Simulation summary

## tetragonal Zr₃GeO₈ (I-42m)
r2SCAN results
ρ_calc: 5.97 g cm⁻³
signed distance to the hull of all other phases (positive above): 2 meV/atom
cohesive energy per atom: 6.91 eV atom⁻¹

## monoclinic Rb₃Hg₄Bi₂ (C2/m)
r2SCAN+rVV10 results
volume per atom: 37 Å³/atom

## rhombohedral ScGeSe₃ (R-3), light: lamp, lifetime: 1, gap: G0W0, bands: semilocal
a photovoltaic cell's simulation (drift-diffusion, with G0W0's gap and AMSET on r2SCAN's bands) results
PCE under the lamp: 4.3 %
open-circuit photovoltage under lamp light: 1.13 V
short-circuit responsivity under the lamp spectrum: 47 mA/W
FF under lamp light: 82 %

## orthorhombic Ga₂SnGeS₆ (Fdd2)
r2SCAN+rVV10 results
volume per atom: 24 Å³/atom
observed: volume = 23.79 Å³/atom (298 K, diffraction)

## monoclinic YAl₃O₆ (C2/c)
r2SCAN results
net magnetic moment μ: 0.0 μ_B/atom

## (110) orthorhombic V₃B₄ surface (Immm)
r2SCAN results
surface energy: 3.2 J/m2

## tetragonal Co₈Ge (I4/mmm)
r2SCAN results
rigidity modulus: 85 GPa
Young's modulus: 223 GPa

## (110) tetragonal FeCrTeO₆ surface (P4₂nm)
r2SCAN+U results
surface energy: 1.2 J/m2

## (010) orthorhombic Ti₂CuSi₄ surface (Cmcm)
r2SCAN results
electron work function: 4.2 eV

## monoclinic BaSiO₃ (P2₁/c)
r2SCAN results
formation energy from the elements: -3.2 eV atom⁻¹
observed: BaSiO3 (P212121): formation enthalpy = -1623.6 kJ/mol (298 K)

## C15H8O2NF3 (Cc), (11-1) surface
r2SCAN+rVV10 results
surface energy: 0.1 J/m2

## Cu3Si (P63/mmc), (11-20) surface
r2SCAN results
surface energy: 1.3 J/m2

## monoclinic Ba₂O(SO₄) (C2/m), (310) face
r2SCAN results
surface energy: 0.4 J/m2

## orthorhombic ThRu₂B₂ (Fddd)
derived from the RPA on the volume (on r2SCAN's orbitals) results
volumetric thorium density ρ_Th (RPA): 5.20 g cm⁻³

## orthorhombic HgIn₂Te₂ (Ibam)
r2SCAN results
computed E_g: 0.0 eV

## monoclinic Tl₂Te₃ (C2/c)
G0W0 from HSE06 results
smallest direct quasiparticle gap from G0W0 on top of HSE06: 1.29 eV
E_g^dir − E_g (HSE06+G0W0): 0.10 eV
observed: band gap = 0.7 eV